Relaxed structures from a DFT study of interstitial Zn in As2Se3 (C2/m)

They can include metastable forms and reference structures, such as a clean host or a free molecule. Learned potentials proposed many of the starting structures, and made any amorphous part.

A periodic cell (As20Se30Zn, charge +2), relaxed in r2SCAN+rVV10 with forces of up to 0.21 eV/Å left:
51
Lattice="-0.8078 0 9.4708 6.8407 -9.333 0.0162 6.8407 9.333 0.0162" pbc="T T T"
Se 4.973 -5.592 0.44
Se 5.003 -1.848 0.352
Se 11.842 -0.002 0.371
Se 5.209 1.81 0.495
Se 5.207 5.676 0.496
As 2.662 -1.9 1.344
As 9.467 -3.715 1.38
As 9.502 0.051 1.363
As 2.627 1.868 1.363
As 9.5 3.742 1.381
Se 7.09 -7.521 2.676
Se 7.089 -3.664 2.676
Se 7.029 0.04 2.702
Se 7.032 7.443 2.702
Se 6.971 3.742 2.758
Se 3.375 -3.738 3.271
Se 10.258 -1.836 3.318
Se 3.42 -0.016 3.308
Se 10.213 1.884 3.287
Se 3.356 3.742 3.259
As 7.956 -5.592 4.062
As 7.983 -1.806 4.096
As 1.143 -0.044 4.081
As 7.951 1.901 4.091
As 7.953 5.581 4.092
As 4.638 1.792 5.346
As 4.794 -5.593 5.439
As 4.786 -1.896 5.418
As 11.63 0.042 5.437
As 4.645 5.685 5.356
Se 9.224 -3.573 6.245
Se 2.38 1.72 6.226
Se 2.566 -1.879 6.406
Se 9.408 0.026 6.423
Se 9.407 3.741 6.396
Se 5.722 0.02 6.711
Se 5.724 7.462 6.719
Se 5.789 -7.445 6.796
Se 5.788 -3.742 6.795
Se 5.717 3.74 6.775
Zn 8.771 -5.594 7.454
As 3.349 -3.768 8.224
As 10.139 -1.733 8.216
As 3.299 -0.12 8.198
As 10.188 1.915 8.241
As 4.069 3.742 8.612
Se 7.833 -1.835 9.239
Se 0.993 -0.018 9.223
Se 7.857 1.87 9.217
Se 7.858 5.611 9.217
Se 7.505 -5.595 9.475
